First-principles data

rev-vdW-DF2 run on ZnGeO2 (Cmc21), in the unit cell of SnGeO2 finished: average nearest-neighbour interatomic distance = 1.920 Å, average distance from the Zn site to its 4 nearest neighbors = 2.183 Å
GGA-PBEsol run on AuCdGa4 (Pmn21) (remark: doubtful: the average over energy may be far from the value at the Fermi level itself, and can even change the other way) finished: D(E) averaged from about 0.4 eV below to about 0.4 eV above E_F = 0.326 states/eV per atom
GGA-PBEsol run on AgLaNCl (R3m), biaxially strained by +3% in the (0001) plane finished: strain energy = 14.27 meV atom⁻¹, average in-plane normal stress (+ tensile, − compressive) = 3.880 GPa
vdW-DF-cx run on WMoO6 (P4/n), uniaxial [100] strain of -1.5% (remark: doubtful) finished: hole eff. mass (directional harmonic avg.) = 0.960 m₀
GGA-PBEsol run on SnCd4SeTe4 (R3m) finished: volume = 26.8 A^3/atom
GGA-PBEsol run on GeSi2O6 (C2), +1.2% uniaxial strain along [001] (remark: doubtful) finished: hole eff. mass (directional harmonic avg.) = 3.640 m₀
r²SCAN run on HfW2TiO8 (P2/m), biaxially strained by -2.4% in the (001) plane finished: longest W–X distance (X = first-shell neighbor) = 2.039 Å, (001) out-of-plane strain = 3.023 %
SevenNet-l3i5 (machine-learned potential) run on Au finished: longitudinal wave velocity of the polycrystalline aggregate = 2.904 km s⁻¹, v_t (polycrystal) = 0.739 km s⁻¹, elastic Debye temperature θ_D = 95.54 K [observed: longitudinal speed of sound = 3.24 km/s (approximate), transverse speed of sound = 1.2 km/s (293 K, hard-drawn), Debye temperature = 165 K (fcc, 0 K, calorimetric)]
GGA-PBE run on NiFe (C2/m) finished: D(E) averaged from about 0.2 eV below to about 0.2 eV above E_F = 0.869 states/eV per atom, mean Fermi velocity ⟨v_F⟩ = 3.031 10⁵ m/s, DOS spin polarization near E_F = -62.66 %, maximum local spin moment = 2.628 μ_B [observed: Fe0.5Ni0.5 (alloy, Fm-3m): ordered moment = 2.6 μB (for Fe, neutron diffraction and magnetometry)]
MACE-MPA-0 (machine-learned potential) run on CaCd2As2 (P-3m1), +1.5% biaxial strain in the (0001) plane finished: lowest optical phonon frequency at Γ (imaginary shown as negative) = 59.58 1/cm
GGA-PBEsol run on VZr (Pm-3m) (remark: not the ground state) finished: D(E) averaged from about 0.2 eV below to about 0.2 eV above E_F = 1.481 states/eV per atom, mean Fermi velocity ⟨v_F⟩ = 3.517 10⁵ m/s, DOS spin polarization near E_F = -13.50 %, G_VRH = 28.89 GPa, Young's modulus E in the Hill approximation = 79.33 GPa, elastic modulus C11 = 139.3 GPa
PET-OMat-S (machine-learned potential) run on Ge3As4 (P-43m) finished: longitudinal wave velocity of the polycrystalline aggregate = 3.946 km s⁻¹, v_t (polycrystal) = 2.354 km s⁻¹, elastic Debye temperature θ_D = 268.2 K
GGA-PBE run on BeO (P42/mnm) finished: computed E_gap = 7.08 eV [observed: BeO (wurtzite, P63mc): band gap = 10.6 eV]
PBE+U run on KMnMo2O8 (C2/m) finished: volume = 17.6 A^3/atom
PBE+U run on KAuFeF5 (Imma) finished: enthalpy of formation = -2.27 eV atom⁻¹
SCAN run on Bi2Te3 (Pnma) finished: conduction-band effective mass = 0.19 m₀ [observed: Bi2Te3 (tetradymite, R-3m): electron mass = 0.58 m_e (density-of-states)]
MACE-MPA-0 (machine-learned potential) run on Ti2PdPt (Pmm2) (remark: without LO-TO splitting) finished: ω_max(Γ) = 217 1/cm
MACE-MPA-0 (machine-learned potential) run on TaNiAl2 (I-4m2), uniaxial [001] strain of -4.5% finished: strain energy = 10.55 meV atom⁻¹, uniaxial normal stress (compression negative) = -4.765 GPa
r²SCAN run on ZrPtSi2 (Pmn21), biaxially strained by +2.4% in the (010) plane finished: D(E) averaged from about 0.2 eV below to about 0.2 eV above E_F = 0.309 states/eV per atom
GGA-PBEsol run on FeCoAgPb (F-43m) finished: mean Fermi velocity ⟨v_F⟩ = 2.945 10⁵ m/s, maximum local spin moment = 2.877 μ_B
GW (G0W0@PBE) run on MgZnO2 (P-4m2) finished: computed E_gap = 3.59 eV [observed: Mg0.5Zn0.5O (alloy): band gap = 4.5 eV (film)]
GGA-PBE run on Cu4ClI3 (Cm) finished: computed min. direct gap = 0.668 eV
PET-OMat-S (machine-learned potential) run on hexagonal NbB2, uniaxial [1-100] strain of +1.5% finished: volume = 9.4 A^3/atom
GGA-PBEsol run on Ta4AlTe4Se4 (F-43m) (remark: doubtful) finished: D(E) averaged from about 0.4 eV below to about 0.4 eV above E_F = 0.410 states/eV per atom